Comparing methods with experiment: transverse speed of sound

### CrGeTe3 (R-3)
| source | value | notes |
|---|---|---|
| r²SCAN+rVV10 | 1.78 km/s | calculated |
| expt. | 1.783 km/s | polycrystal |

### Ca(OH)2 (P-3m1)
| source | value | notes |
|---|---|---|
| r²SCAN+rVV10 | 3.28 km/s | calculated |
| expt. | 3.08 km/s | single crystal, Brillouin scattering |
| expt. | 3.05 km/s | single crystal, Brillouin scattering |

### Tm2O3 (Ia-3)
| source | value | notes |
|---|---|---|
| r²SCAN | 2.86 km/s | calculated |
| expt. | 2.715 km/s | Mn2O3 type, polycrystal, 293 K, 96% dense, resonance |

### α-U
| source | value | notes |
|---|---|---|
| PBEsol | 2.476 km/s | calculated |
| MACE-MPA-0 (machine-learned potential) | 2.006 km/s | calculated |
| r²SCAN | 2.46 km/s | calculated |
| expt. | 2 km/s | polycrystal, 293 K |

### C15 ZrFe2
| source | value | notes |
|---|---|---|
| PBEsol | 3.026 km/s | calculated |
| SevenNet-0 (machine-learned potential) | 2.645 km/s | calculated |
| r²SCAN | 3.35 km/s | calculated |
| expt. | 3.14 km/s | on a polycrystal |
| expt. | 3142 m/s, or 3.142 km/s | C15 Laves, polycrystal, 0.9% porosity, ultrasonic pulse-echo |

### forsterite (Mg2SiO4)
| source | value | notes |
|---|---|---|
| r²SCAN | 5.09 km/s | calculated |
| expt. | 5 km/s | forsterite, 298 K, isotropic average from elastic moduli |
| expt. | 5.02 km/s | at room temperature, from the shear modulus and density |

### wurtzite AlN (P63mc)
| source | value | notes |
|---|---|---|
| PBE | 6.158 km/s | calculated |
| PBEsol | 6.067 km/s | calculated |
| LDA | 6.112 km/s | calculated |
| expt. | 6280 m/s, or 6.28 km/s | ceramic |
| expt. | 6333 m/s, or 6.333 km/s | wurtzite |

### BiCuOSe (P4/nmm)
| source | value | notes |
|---|---|---|
| PBEsol | 2 km/s | calculated |
| PBE | 1.85 km/s | calculated |
| r²SCAN | 1.94 km/s | calculated |
| expt. | 1900 m/s, or 1.9 km/s | - |

### perovskite CdSnO3
| source | value | notes |
|---|---|---|
| r²SCAN | 3.29 km/s | calculated |
| expt. | 3.38 km/s | perovskite structure, polycrystal |

### hcp Tl
| source | value | notes |
|---|---|---|
| PBE | 0.694 km/s | calculated |
| LDA | 0.742 km/s | calculated |
| r²SCAN | 0.7 km/s | calculated |
| expt. | 480 m/s, or 0.48 km/s | - |

### cubic CoO (Fm-3m)
| source | value | notes |
|---|---|---|
| PET-OMat-S (machine-learned potential) | 3.305 km/s | calculated |
| expt. | 3.343 km/s | rock salt, single crystal, 300 K, Hill average from single-crystal constants, resonance |
| expt. | 3.32 km/s | 293 K |

### pyrochlore La2Zr2O7
| source | value | notes |
|---|---|---|
| r²SCAN | 3.86 km/s | calculated |
| r²SCAN, from the elastic constants | 3.86 km/s | calculated |
| expt. | 3.72 km/s | polycrystal, 98.75% dense, ultrasonic reflection |

### chalcopyrite CdSnAs2 (I-42d)
| source | value | notes |
|---|---|---|
| LDA | 2.11 km/s | calculated |
| r²SCAN | 2.147 km/s | calculated |
| PBE | 2.04 km/s | calculated |
| expt. | 2.06 km/s | - |

### TiBe12 (I4/mmm)
| source | value | notes |
|---|---|---|
| r²SCAN | 7.87 km/s | calculated |
| expt. | 7.5 km/s | - |

### xenotime-type LuPO4
| source | value | notes |
|---|---|---|
| PET-OMAD-S (machine-learned potential) | 3.28 km/s | calculated |
| r²SCAN | 3.482 km/s | calculated |
| PBEsol | 3.325 km/s | calculated |
| expt. | 3.35 km/s | as a Hill average, from the elastic constants |
| expt. | 3.351 km/s | single crystal, Hill average of earlier measured single-crystal elastic constants |

### wadsleyite (Mg2SiO4)
| source | value | notes |
|---|---|---|
| r²SCAN | 5.76 km/s | calculated |
| expt. | 5.6 km/s | β, polycrystal, 298 K, ultrasonic |